Relaxed structures from a DFT study of Fe on Ti's site in Pb2ZrTiO6 (R3m)

They can include metastable forms and reference structures, such as a clean host or a free molecule. Learned potentials proposed many of the starting structures, and made any amorphous part.

A periodic cell (FeO36Pb12Ti5Zr6, charge +1, net moment 7 μB), relaxed in HSE06:
60
Lattice="5.7339 -6.621 -4.7477 -2.867 8.2762 -4.7477 5.7339 6.621 4.7477" pbc="T T T"
O 4.213 2.421 -7.616
Fe 2.767 1.598 -6.426
O 5.728 -1.645 -5.329
O 4.272 0.785 -5.279
O 2.867 3.287 -5.267
O 1.434 5.776 -5.323
O 4.311 5.755 -5.308
O 7.153 5.764 -5.321
Pb 2.91 -1.651 -4.695
Pb 0 3.325 -4.714
Pb 5.767 3.339 -4.691
Zr 8.614 4.958 -3.886
Zr 5.823 -0.016 -3.837
Zr 2.891 5.039 -3.838
O 4.273 -0.92 -2.872
O 5.688 1.737 -2.874
O 1.345 4.111 -2.893
O 4.36 4.077 -2.863
O 7.059 4.062 -2.91
O 8.556 6.683 -2.907
O 7.204 9.044 -2.918
O 1.503 9.058 -2.883
O 4.205 9.052 -2.871
O 7.249 -0.941 -2.839
O 2.798 6.735 -2.835
Pb 5.735 -3.163 -2.448
Pb 2.94 1.7 -2.432
Pb 8.713 1.67 -2.426
Pb 0.123 6.619 -2.442
Pb 5.761 6.682 -2.395
Ti 8.62 -1.654 -1.475
Ti 2.868 -1.645 -1.471
Ti 0.026 3.325 -1.472
Ti 5.744 3.318 -1.475
Ti 2.873 8.292 -1.472
O 2.878 -0.014 -0.575
O 8.617 -0.006 -0.585
O 1.42 2.483 -0.572
O 4.311 2.467 -0.573
O 7.152 2.486 -0.578
O 10.036 2.504 -0.581
O 5.701 4.941 -0.555
O 7.083 7.432 -0.576
O 1.394 7.486 -0.561
O 2.837 9.935 -0.582
O 4.316 12.4 -0.577
O 4.25 7.456 -0.544
Pb 0.01 0.031 -0.045
Pb 5.702 0.098 -0.01
Pb 2.979 4.942 0.002
Zr 2.84 1.654 0.901
Zr 8.578 1.66 0.866
Zr 5.777 6.64 0.882
O 8.599 3.427 1.835
O 2.896 3.404 1.869
O 4.229 5.739 1.883
O 7.276 5.745 1.877
O 5.71 8.379 1.885
O 4.379 10.681 1.851
Pb 5.717 3.331 2.315

A periodic cell (FeO36Pb12Ti5Zr6, net moment 6 μB), relaxed in HSE06:
60
Lattice="5.7339 -6.621 -4.7477 -2.867 8.2762 -4.7477 5.7339 6.621 4.7477" pbc="T T T"
O 4.164 2.525 -7.659
Pb 2.926 4.853 -7.174
Fe 2.758 1.699 -6.354
O 5.695 -1.625 -5.315
O 2.81 3.351 -5.293
O 1.396 5.817 -5.289
O 4.311 5.809 -5.294
O 7.158 5.775 -5.323
O 4.238 0.82 -5.238
Pb 0.067 3.306 -4.755
Pb 5.845 3.316 -4.768
Pb 2.926 -1.657 -4.712
Pb 2.829 8.233 -4.742
Zr 2.919 4.914 -3.884
Zr 8.632 4.993 -3.856
Zr 5.835 -0.057 -3.838
O 4.222 -0.847 -2.86
O 5.646 1.732 -2.913
O 7.07 4.07 -2.901
O 1.293 4.166 -2.871
O 2.745 6.7 -2.878
O 8.542 6.721 -2.862
O 1.488 9.038 -2.878
O 4.205 9.015 -2.863
O 7.198 9.094 -2.917
O 7.29 -0.897 -2.834
O 4.374 4.082 -2.849
Pb 0.267 6.568 -2.485
Pb 3.046 1.566 -2.446
Pb 8.757 1.74 -2.446
Pb 5.792 6.654 -2.4
Ti 2.886 -1.678 -1.478
Ti 8.598 -1.629 -1.473
Ti 0.038 3.321 -1.475
Ti 5.752 3.318 -1.496
Ti 2.89 8.299 -1.474
O 2.876 0.002 -0.584
O 8.633 0 -0.567
O 1.407 2.517 -0.565
O 4.305 2.477 -0.589
O 7.154 2.494 -0.589
O 10.029 2.511 -0.567
O 5.693 4.942 -0.563
O 1.406 7.461 -0.567
O 7.03 7.475 -0.578
O 2.814 9.919 -0.563
O 4.294 12.415 -0.57
O 4.221 7.421 -0.546
Pb 0 0.038 -0.009
Pb 3.002 4.949 -0.008
Zr 2.867 1.654 0.873
Zr 8.543 1.666 0.857
Zr 5.78 6.643 0.883
O 2.887 3.399 1.872
O 8.602 3.425 1.856
O 4.248 5.714 1.877
O 7.252 5.744 1.875
O 5.676 8.386 1.892
O 4.333 10.677 1.884
Pb 5.684 3.392 2.339

A periodic cell (FeO36Pb12Ti5Zr6, charge -4, net moment 4 μB), relaxed in HSE06 with forces of up to 0.15 eV/Å left:
60
Lattice="5.7339 -6.621 -4.7477 -2.867 8.2762 -4.7477 5.7339 6.621 4.7477" pbc="T T T"
Pb 2.896 1.663 -9.419
O 4.241 2.475 -7.697
Pb 2.976 4.874 -7.11
Fe 2.871 1.712 -6.265
O 5.955 -1.586 -5.274
O 4.387 0.69 -5.264
O 2.884 3.457 -5.309
O 1.397 5.83 -5.288
O 4.3 5.805 -5.328
O 7.151 5.75 -5.338
Pb 0.04 3.288 -4.728
Pb 5.643 3.274 -4.723
Zr 8.594 4.938 -3.931
Zr 2.861 5.032 -3.864
Zr 5.699 -0.044 -3.843
O 7.288 -0.864 -2.852
O 5.779 1.736 -2.906
O 4.326 4.047 -2.908
O 7.15 4.027 -2.913
O 1.371 4.088 -2.902
O 8.639 6.667 -2.934
O 4.244 9.024 -2.914
O 7.142 8.975 -2.93
O 4.187 -0.873 -2.832
O 2.882 6.716 -2.79
O 1.541 9.029 -2.849
Pb 2.835 1.723 -2.355
Pb 8.487 1.688 -2.394
Pb 5.811 6.861 -2.4
Pb -0.106 6.615 -2.345
Ti 2.897 -1.65 -1.494
Ti 8.625 -1.62 -1.494
Ti -0.035 3.283 -1.549
Ti 5.727 3.368 -1.542
Ti 2.839 8.264 -1.501
O 2.784 -0.03 -0.575
O 8.596 -0.044 -0.563
O 4.334 2.282 -0.557
O 7.174 2.303 -0.566
O 10.021 2.448 -0.571
O 1.589 2.554 -0.56
O 4.334 7.505 -0.574
O 2.931 9.952 -0.635
O 4.273 12.427 -0.613
O 5.75 4.939 -0.507
O 7.131 7.266 -0.509
O 1.494 7.51 -0.506
Pb 2.637 4.866 -0.073
Pb 8.451 5.292 -0.105
Pb 5.804 0.186 -0.036
Zr 2.921 1.66 0.863
Zr 8.618 1.764 0.86
Zr 5.647 6.595 0.873
O 5.779 8.351 1.833
O 4.399 10.752 1.818
O 2.816 3.393 1.875
O 8.556 3.394 1.95
O 4.224 5.695 1.945
O 7.214 5.706 1.853
Pb 5.81 3.399 2.317

A periodic cell (FeO36Pb12Ti5Zr6, charge -1, net moment 5 μB), relaxed in HSE06 with forces of up to 0.11 eV/Å left:
60
Lattice="5.7339 -6.621 -4.7477 -2.867 8.2762 -4.7477 5.7339 6.621 4.7477" pbc="T T T"
O 4.226 2.43 -7.638
Pb 2.943 4.923 -7.119
Fe 2.876 1.671 -6.264
O 5.794 -1.678 -5.321
O 4.302 0.71 -5.302
O 2.863 3.377 -5.302
O 1.403 5.805 -5.29
O 4.292 5.818 -5.319
O 7.139 5.763 -5.329
Pb 2.849 -1.483 -4.778
Pb 0.091 3.298 -4.746
Pb 5.712 3.275 -4.729
Pb 8.596 8.244 -4.724
Pb 2.889 8.278 -4.743
Zr 5.73 -0.018 -3.867
Zr 8.604 4.92 -3.884
Zr 2.887 4.965 -3.844
O 4.211 -0.899 -2.873
O 7.268 -0.857 -2.873
O 5.689 1.73 -2.887
O 7.102 4.026 -2.883
O 1.373 4.059 -2.877
O 4.393 4.082 -2.863
O 2.837 6.737 -2.866
O 8.591 6.675 -2.915
O 4.253 9.023 -2.897
O 7.197 9.019 -2.901
O 1.545 9.088 -2.88
Pb 2.918 1.646 -2.412
Pb 8.577 1.625 -2.414
Pb -0.109 6.556 -2.4
Pb 5.814 6.809 -2.429
Ti 2.885 -1.677 -1.484
Ti 8.612 -1.654 -1.496
Ti 0.009 3.279 -1.48
Ti 5.742 3.344 -1.478
Ti 2.852 8.243 -1.484
O 2.881 0.009 -0.584
O 8.618 -0.012 -0.595
O 7.143 2.435 -0.585
O 1.427 2.471 -0.578
O 4.29 2.5 -0.583
O 10.039 2.489 -0.577
O 4.272 7.434 -0.571
O 2.895 9.935 -0.596
O 4.289 12.438 -0.575
O 5.746 4.924 -0.539
O 7.111 7.408 -0.547
O 1.445 7.482 -0.543
Pb 2.852 4.937 0.003
Zr 2.884 1.63 0.875
Zr 8.599 1.712 0.865
Zr 5.719 6.621 0.886
O 2.812 3.396 1.855
O 8.556 3.403 1.913
O 4.209 5.713 1.878
O 7.251 5.769 1.867
O 5.681 8.381 1.87
O 4.411 10.763 1.887
Pb 5.759 3.299 2.337

A periodic cell (FeO36Pb12Ti5Zr6, charge +1, net moment 3 μB), relaxed in DD-RSH-CAM with forces of up to 0.14 eV/Å left:
60
Lattice="5.7339 -6.621 -4.7477 -2.867 8.2762 -4.7477 5.7339 6.621 4.7477" pbc="T T T"
O 4.219 2.475 -7.69
Fe 2.868 1.768 -6.446
O 5.729 -1.636 -5.325
O 4.294 0.829 -5.292
O 2.876 3.376 -5.328
O 1.409 5.833 -5.313
O 4.315 5.828 -5.293
O 7.158 5.767 -5.311
Pb 2.879 -1.704 -4.652
Pb 5.801 3.345 -4.712
Pb 2.875 8.24 -4.721
Zr 2.872 4.901 -3.909
Zr 5.816 -0.034 -3.806
Zr 8.6 5.024 -3.836
O 4.221 -0.864 -2.88
O 5.696 1.745 -2.895
O 1.31 4.141 -2.878
O 4.412 4.139 -2.87
O 7.087 4.057 -2.889
O 2.86 6.697 -2.88
O 8.602 6.737 -2.895
O 1.517 9.024 -2.875
O 4.212 9.035 -2.87
O 7.249 9.109 -2.926
O 7.271 -0.914 -2.838
Pb 5.753 -3.329 -2.394
Pb 2.918 1.621 -2.401
Pb 8.638 1.746 -2.401
Pb 0.203 6.567 -2.443
Pb 5.548 6.55 -2.44
Pb 2.871 11.57 -2.373
Ti 2.872 -1.645 -1.479
Ti 8.604 -1.647 -1.46
Ti 0.017 3.322 -1.478
Ti 5.742 3.316 -1.476
Ti 2.871 8.282 -1.472
O 2.857 0.002 -0.605
O 8.614 0.004 -0.571
O 1.427 2.526 -0.586
O 4.301 2.505 -0.59
O 7.164 2.511 -0.589
O 10.021 2.53 -0.599
O 5.725 4.971 -0.577
O 1.438 7.441 -0.572
O 4.295 7.439 -0.577
O 7.152 7.456 -0.555
O 2.867 9.909 -0.58
O 4.313 12.4 -0.579
Pb 0.016 0.018 -0.034
Pb 2.879 4.894 0.017
Pb 5.679 9.966 0.05
Zr 8.58 1.632 0.875
Zr 2.899 1.656 0.882
Zr 5.668 6.585 0.943
O 8.59 3.427 1.83
O 4.371 10.68 1.841
O 2.876 3.4 1.874
O 4.207 5.711 1.913
O 7.234 5.748 1.87
O 5.721 8.366 1.868

A periodic cell (FeO36Pb12Ti5Zr6, net moment 4 μB), relaxed in DD-RSH-CAM with forces of up to 0.13 eV/Å left:
60
Lattice="5.7339 -6.621 -4.7477 -2.867 8.2762 -4.7477 5.7339 6.621 4.7477" pbc="T T T"
O 4.16 2.527 -7.664
Pb 2.919 4.859 -7.151
Fe 2.748 1.706 -6.351
O 5.708 -1.629 -5.319
O 4.233 0.813 -5.254
O 2.795 3.371 -5.309
O 1.394 5.831 -5.302
O 4.319 5.811 -5.302
O 7.154 5.765 -5.336
Pb 5.737 -6.59 -4.737
Pb 2.929 -1.689 -4.685
Pb 0.048 3.302 -4.734
Pb 5.853 3.337 -4.73
Pb 2.824 8.222 -4.724
Zr 2.915 4.906 -3.888
Zr 5.846 -0.059 -3.826
Zr 8.636 5.001 -3.846
O 4.224 -0.848 -2.87
O 5.656 1.729 -2.907
O 4.376 4.081 -2.861
O 7.067 4.075 -2.905
O 1.293 4.158 -2.878
O 2.742 6.698 -2.889
O 8.531 6.731 -2.895
O 1.494 9.043 -2.885
O 4.2 9.009 -2.865
O 7.199 9.101 -2.928
O 7.296 -0.897 -2.835
Pb 0.275 6.548 -2.461
Pb 3.052 1.584 -2.421
Pb 8.781 1.72 -2.428
Pb 5.762 6.649 -2.374
Ti 2.889 -1.67 -1.482
Ti 8.598 -1.633 -1.476
Ti 0.042 3.32 -1.476
Ti 5.757 3.314 -1.493
Ti 2.881 8.299 -1.476
O 2.883 0.005 -0.592
O 8.632 0 -0.577
O 1.409 2.514 -0.575
O 4.305 2.481 -0.598
O 7.155 2.514 -0.588
O 10.03 2.518 -0.576
O 5.691 4.944 -0.572
O 4.215 7.423 -0.564
O 1.404 7.46 -0.574
O 7.017 7.478 -0.584
O 2.812 9.917 -0.571
O 4.297 12.414 -0.583
Pb 3.016 4.947 0.008
Zr 2.866 1.657 0.883
Zr 8.537 1.655 0.86
Zr 5.791 6.637 0.887
O 8.605 3.426 1.847
O 2.887 3.405 1.865
O 4.243 5.728 1.87
O 7.257 5.737 1.864
O 5.667 8.389 1.884
O 4.341 10.686 1.881
Pb 5.686 3.38 2.371

A periodic cell (FeO36Pb12Ti5Zr6, charge -4, net moment 4 μB), relaxed in DD-RSH-CAM with forces of up to 0.12 eV/Å left:
60
Lattice="5.7339 -6.621 -4.7477 -2.867 8.2762 -4.7477 5.7339 6.621 4.7477" pbc="T T T"
Pb 2.903 1.672 -9.391
O 4.274 2.44 -7.702
Pb 2.961 4.881 -7.066
Fe 2.876 1.703 -6.259
O 7.158 5.748 -5.36
O 5.95 -1.585 -5.267
O 4.404 0.679 -5.258
O 2.908 3.475 -5.304
O 1.403 5.824 -5.312
O 4.304 5.817 -5.341
Pb 0.031 3.286 -4.696
Pb 5.634 3.284 -4.704
Zr 8.592 4.942 -3.932
Zr 2.858 5.032 -3.862
Zr 5.694 -0.041 -3.835
O 7.29 -0.874 -2.864
O 5.783 1.737 -2.914
O 7.156 4.028 -2.923
O 1.377 4.086 -2.902
O 4.332 4.063 -2.921
O 8.622 6.662 -2.948
O 1.568 9.042 -2.863
O 4.256 9.024 -2.912
O 7.162 9.009 -2.943
O 4.178 -0.87 -2.839
O 2.887 6.734 -2.82
Pb 8.483 1.698 -2.369
Pb 5.808 6.841 -2.369
Pb 2.828 1.714 -2.329
Pb -0.088 6.631 -2.309
Ti 2.894 -1.65 -1.498
Ti 8.623 -1.618 -1.498
Ti -0.038 3.285 -1.545
Ti 5.723 3.366 -1.542
Ti 2.845 8.268 -1.508
O 2.801 -0.038 -0.589
O 8.593 -0.048 -0.579
O 4.31 2.286 -0.57
O 7.179 2.303 -0.567
O 9.995 2.449 -0.588
O 1.579 2.522 -0.556
O 4.326 7.497 -0.586
O 2.932 9.943 -0.64
O 4.28 12.416 -0.628
O 5.753 4.956 -0.521
O 7.112 7.26 -0.506
O 1.495 7.499 -0.539
Pb 8.437 5.288 -0.074
Pb 5.823 0.169 -0.009
Pb 2.632 4.868 -0.045
Zr 2.928 1.661 0.871
Zr 8.619 1.77 0.865
Zr 5.64 6.59 0.876
O 5.757 8.349 1.82
O 4.399 10.761 1.805
O 2.811 3.393 1.865
O 8.559 3.414 1.928
O 4.211 5.679 1.929
O 7.207 5.708 1.854
Pb 5.798 3.402 2.343

A periodic cell (FeO36Pb12Ti5Zr6, charge -1, net moment 5 μB), relaxed in DD-RSH-CAM with forces of up to 0.10 eV/Å left:
60
Lattice="5.7339 -6.621 -4.7477 -2.867 8.2762 -4.7477 5.7339 6.621 4.7477" pbc="T T T"
O 4.205 2.424 -7.644
Pb 2.722 4.919 -7.115
Fe 2.89 1.657 -6.273
O 5.75 -1.693 -5.303
O 4.354 0.776 -5.298
O 2.754 3.387 -5.305
O 1.419 5.847 -5.316
O 4.313 5.805 -5.304
O 7.145 5.796 -5.35
Pb 0.17 3.233 -4.757
Pb 2.935 -1.586 -4.725
Pb 5.767 3.325 -4.727
Pb 2.76 8.255 -4.717
Pb 8.518 8.275 -4.717
Zr 5.735 0.022 -3.856
Zr 8.662 4.929 -3.881
Zr 2.883 4.97 -3.853
O 4.224 -0.864 -2.877
O 7.285 -0.874 -2.878
O 5.779 1.763 -2.88
O 4.358 4.045 -2.874
O 1.353 4.076 -2.876
O 7.061 4.124 -2.908
O 2.826 6.735 -2.876
O 8.5 6.685 -2.909
O 1.456 9.037 -2.905
O 4.173 9.069 -2.863
O 7.196 9.066 -2.917
Pb 2.869 1.716 -2.396
Pb 8.655 1.666 -2.389
Pb 5.938 6.602 -2.409
Pb 0.032 6.725 -2.358
Ti 2.83 -1.643 -1.481
Ti 8.547 -1.645 -1.488
Ti -0.01 3.336 -1.489
Ti 5.74 3.312 -1.491
Ti 2.916 8.264 -1.484
O 2.869 0.002 -0.598
O 8.61 0.001 -0.588
O 1.449 2.489 -0.604
O 4.329 2.467 -0.59
O 7.179 2.505 -0.596
O 10.058 2.462 -0.584
O 5.725 4.946 -0.59
O 1.442 7.431 -0.586
O 7.099 7.432 -0.56
O 2.79 9.928 -0.588
O 4.295 12.425 -0.575
O 4.246 7.463 -0.535
Pb 2.863 5.009 0.028
Zr 2.814 1.666 0.869
Zr 8.534 1.674 0.885
Zr 5.757 6.612 0.878
O 2.906 3.406 1.86
O 8.67 3.406 1.88
O 4.236 5.724 1.862
O 7.259 5.713 1.866
O 5.753 8.36 1.858
O 4.365 10.676 1.91
Pb 5.588 3.345 2.349
